Compound; Space group; System; lab value; Functional; Remark; Result
CrSiTe₃ (chromium silicon telluride); -; V_Cr⁰ center in a sheet, 30-atom cell; -; PBE; doubtful: the moment doesn't fit the electron count, so bands are partly filled on this k-mesh; "computed widest gap near the Fermi level 0.362 eV; computed gap between filled and empty levels 0.000 eV"
anti-Ruddlesden–Popper Ca4As2O; I4/mmm; Sn substituting for As, 25% Sn; -; vdW-DF-C09; -; "computed widest gap near the Fermi level 0.901 eV; computed gap between filled and empty levels 0.000 eV"
In2 S1 Se1; P-3m1, no. 164; under -1.5% of biaxial strain in the (0001) plane; -; LDA; -; "computed widest gap near the Fermi level 0.568 eV; computed gap between filled and empty levels 0.568 eV"
Cu2 Ga2 S3 Se1; C2, no. 5; Pd_Cu center, 25% Pd; undoped CuGaS1.5Se0.5 (alloy, I-42d): optical gap 2.14 eV (temperature not clearly stated, probably 77 K, absorption); PBEsol; -; computed widest gap near the Fermi level 0.305 eV
BN (boron nitride); P-6m2, no. 187; V_N⁰ center (site 1 of 2), 48-atom cell; undoped BN (P-6m2): optical gap 6.04 eV (deep-UV cryogenic micro-photoluminescence of the exciton); LDA; doubtful: the moment doesn't fit the electron count, so bands are partly filled on this k-mesh; "computed widest gap near the Fermi level 2.349 eV; computed gap between filled and empty levels 0.000 eV"
Al5P4As; Cm; neutral Al vacancy (next to 1 As and 3 P), 30-atom cell; -; HSE06; doubtful: the moment doesn't fit the electron count, so bands are partly filled on this k-mesh; "computed widest gap near the Fermi level 1.054 eV; computed gap between filled and empty levels 0.000 eV; net spin moment of the cell 2 μB; largest spin moment on one atom 0.306 μB"
Ge3 N8 Si3; Imm2, no. 44; C_N center (site 4 of 4), 1 in 16; -; PBEsol; -; "computed widest gap near the Fermi level 1.304 eV; computed gap between filled and empty levels 0.000 eV"
Al2 Ga3 In1 N6; P3m1, no. 156; Ge_N center (next to 3 Ga and 1 In), 1 in 18; -; PBE+D3(BJ); -; "computed widest gap near the Fermi level 0.567 eV; computed gap between filled and empty levels 0.000 eV"
2H-SnS2; P-3m1; -; band gap 2.3 eV (hexagonal); HSE06; -; "computed widest gap near the Fermi level 2.342 eV; computed gap between filled and empty levels 2.342 eV"
In3Ga2Al3N8; Pm; C substituting for N (site 5 of 8), 6.25% C; -; HSE06; doubtful; computed widest gap near the Fermi level 1.039 eV
tetragonal rutile tin dioxide; -; -; band gap 3.7 eV (rutile); PBE0@PBE; -; "computed widest gap near the Fermi level 3.516 eV; computed gap between filled and empty levels 3.516 eV"
MgCdZnO3; P3m1; P substituting for O (next to 3 Cd and 3 Zn), 1 in 12; -; LAK; -; "computed widest gap near the Fermi level 0.937 eV; computed gap between filled and empty levels 0.000 eV"